DFT results

## BiAuTe2 in R3m
PBEsol results
cell volume per atom: 32.3 A^3/atom

## MoSi2-type Zr2Pd in No. 139
r2SCAN results
cell volume per atom: 20.0 A^3/atom
experiment: volume = 19.87 Å³/atom (diffraction)

## LuYO3 (10-10) surface in No. 194
r2SCAN results
ionisation energy: 5.44 eV

## TaBeB in No. 194
r2SCAN results
bulk modulus B: 254 GPa

## Bi2Se2S in Pnma
r2SCAN with the gap of HSE06, with independent particles results
extinction coefficient κ of the film at a wavelength of 365 nm: 2.62
refractive index n of the film at 365 nm: 4.29

## Sn2SbAs3 in Imm2
r2SCAN+rVV10 results
ωp (E ∥ a): 8.29 eV
plasma frequency along the b axis: 8.43 eV
ωp,c: 2.63 eV
maximum plasma frequency over all directions: 8.43 eV

## Sc2ZrS5 in No. 12
r2SCAN, Reuss's bound at 300 K results
bulk modulus (Reuss bound) at room temperature calculated with r²SCAN: 43.5 GPa

## luzonite-type In0.25Ga0.75As
r2SCAN+rVV10 results
bulk modulus B: 70 GPa

## HoB12 in Fm-3m, (311) surface
r2SCAN results
specific surface energy: 3.05 J/m²

## HfSiO4 in No. 141, gap: G0W0
r2SCAN with the gap of G0W0 from r2SCAN, with independent particles results
max. principal optical refractive index extrapolated to zero photon energy: 1.85
effective single-oscillator energy: 13.4 eV

## CuV2O6 in No. 2
r2SCAN+U results
heat of formation: -1.99 eV/atom

## LiAuGa in No. 194
PBEsol results
heat of formation: -0.50 eV/atom